RuCu in C2/m by LDA -> N(E) within ~0.2 eV of EF 0.844 states/eV per atom, ⟨vF⟩ 3.276 10⁵ m/s
InGa3O6 in Cm, -0.5% biaxial strain in the (010) plane by GFN1-xTB (tight binding) -> volume 12.5 Å3/atom
Ni3CuAl4 in P4/mmm by LDA -> N(E) within ~0.2 eV of EF 0.301 states/eV per atom
ScAlO3 in R-3c by r²SCAN -> CBM effective mass 2.24 m0
TaW in Cmmm, -3.6% biaxial strain in the (100) plane by EAM (force field) -> total energy per atom referenced to zero strain 47.56 meV per atom, mean in-plane stress (negative in compression) -12.10 GPa
rock-salt ZrC in Fm-3m by LDA -> density 6.903 g/cm³, mean nearest-neighbor separation 2.316 Å, lattice parameter a 4.631 Å, mean distance between the zirconium site and the 6 closest atoms 2.316 Å [experimental value: density = 6.73 g/cm³ (cubic, 293 K), a = 4.68 Å (fcc, pyrolytic deposit)]
TaNb4C5 in C2/m, on the lattice of TaNb4N5 by optB88-vdW -> N(E) within ~0.2 eV of EF 0.350 states/eV per atom
ordered Hf0.2Zr0.8Se2 in I4/m by SevenNet-0 (machine-learned potential) -> volume 23.7 Å3/atom
Re3P in I-42m by r²SCAN -> volume 14.0 Å3/atom
ordered Mg0.5Zn0.5O in R3m, biaxially strained by +0.8% in the (0001) plane by PBE -> total energy per atom referenced to zero strain 1.239 meV per atom, mean in-plane stress (negative in compression) 1.972 GPa
ordered WS0.25Se1.75 in Pm, (001) biaxial strain, ε∥ = +1%, ε⊥ = 0 by PET-OMAD-S+D3(BJ) (machine-learned potential) -> total energy per atom referenced to zero strain 3.117 meV per atom, mean in-plane stress (negative in compression) 2.639 GPa
Rb2Ni2Si2O7 in P-31m by PBE+U -> lattice parameter a 5.204 Å, unit cell dimension c 6.694 Å
Pb2ZrSnO6 in Fm-3m by PBEsol -> volume 13.8 Å3/atom
ZnHf2O5 in Cmcm by PBEsol -> formation energy from the elements -3.05 eV per atom
PdCd3 in Pm-3m by PBE (remark: doubtful) -> mean nearest-neighbor separation 3.013 Å, lattice parameter a 4.262 Å, mean distance between the cadmium site and the 12 closest atoms 3.013 Å
ordered In0.4Al0.6P in Imm2 by PBE (remark: doubtful: it includes the strain energy of another functional's geometry) -> formation energy from the elements -0.47 eV per atom
CaCu2S2 in I4/mmm by PBEsol -> K0 86 GPa
Cu3Au-type Pt3Sn, biaxially strained by -1.5% in the (110) plane by PBEsol (remark: without LO-TO splitting) -> highest phonon wavenumber at q = 0 (without LO–TO splitting) 184 cm⁻¹
CuCdAsBr, two-dimensional structure by PBEsol -> mean nearest-neighbor separation 2.491 Å, thickness between the outermost atoms 4.164 Å, lattice parameter a 3.905 Å, mean distance between the cadmium site and the 7 closest atoms 2.859 Å
MgZn3S4 in Pm, +1.2% uniaxial strain along [010] by HSE06@PBE -> computed minimum direct band gap 3.550 eV [experimental value: Zn0.75Mg0.25S (alloy, P63mc): band gap = 3.95 eV (film, 300 K, optical transmission)]
SbTaF8 in C2/m by PBE (remark: doubtful) -> CBM effective mass 3.40 m0
AlBN2 in P-6m2, at 6 gigapascals by LDA -> CBM effective mass 0.45 m0
PtPd4 in R-3m, -1% axial strain in the [0001] direction by EAM (force field) -> total energy per atom referenced to zero strain 1.047 meV per atom, applied uniaxial stress (σ > 0 for tension) -2.248 GPa
KInS2 in I-42d by PBEsol -> volume 28.3 Å3/atom [experimental value: KInS2 (C2/c): volume = 27.91 Å³/atom (diffraction)]